HfNbCN in R3m, rhombohedral, neutral Nb vacancy, 28 atoms per supercell
functional: DFT (LDA)
density of states within about 0.4 eV of the Fermi level: 0.251 states/eV per atom

LiAg3Se2 in C2/m, monoclinic
functional: DFT-PBE
remark: doubtful: it includes the strain energy of another functional's geometry
formation energy: -0.32 eV/atom

CdZnNBr in R3m, rhombohedral, (11-20) facet, 6.9 Å thick film
functional: DFT-PBE
ionization energy: 5.29 eV

Ga4As3P in P-43m, Te substituting for P, 1 in 4
functional: MACE-MPA-0+D3(BJ) (machine-learned potential)
substitution energy: 0.28 eV

Pb2MoWO8 in I-4, tetragonal, neutral Pb vacancy (site 2 of 2), 24 atoms per supercell
functional: DFT-r2SCAN
mean outward shift of the defect site's first shell of neighbours: 0.256 Å
largest shift of a host atom: 0.823 Å

BiVSe4 in P-6m2, hexagonal
functional: PBE+D3(BJ)
lattice constant a: 3.507 Å
lattice constant c: 12.96 Å

SnSb2Se2Te2 in R3m, rhombohedral, Li dopant on a Sn site, sublattice concentration 1/4
functional: r2SCAN+rVV10
substitution energy: -1.10 eV

InGa2Al2Sb5 in R3m, rhombohedral
functional: DFT-r2SCAN
computed smallest direct gap: 0.192 eV

rocksalt CdSe, (110) facet, 16.0 Å thick film
functional: PET-OMAD-S (machine-learned potential)
surface energy: 0.58 J/m2

GaAl5N6 in P31m, trigonal, (10-10) facet, 9.4 Å thick film
functional: DFT-PBE
mean distance to the nearest neighbour: 1.857 Å
distance between the film's outermost nuclei: 7.980 Å
shortest distance between two atoms: 1.792 Å

CdI2-type MgI2 in P-3m1, sheet, 1 layer
functional: rVV10
electron affinity: 3.00 eV

β-TaNO in P21/c, monoclinic, (001) facet, 5.1 Å thick film
functional: PBE0@PBE
electron affinity: 4.06 eV

InS in C2/m, monoclinic, free-standing 2D crystal, 3 ML
functional: GLLB-SC
computed smallest direct gap: 2.979 eV
experimental value: bulk InS (orthorhombic, Pnnm): smallest direct gap 2.58 eV (single crystal, 10 K, optical absorption)

NiPtSi in P31m, trigonal, In dopant on a Si site (next to 6 Ni and 3 Pt), sublattice concentration 1/9
functional: r2SCAN+rVV10
remark: doubtful: it includes the strain energy of another functional's geometry
substitution energy: 1.12 eV

HfSSe in P3m1, trigonal, free-standing 2D crystal, 3 ML
functional: DFT (LDA)
remark: doubtful
ionization energy: 5.70 eV

ordered Sn0.25Si0.25Ge0.5 in Pmm2, orthorhombic, neutral H interstitial, 32 atoms per supercell
functional: DFT-PBE
largest shift of a host atom: 0.477 Å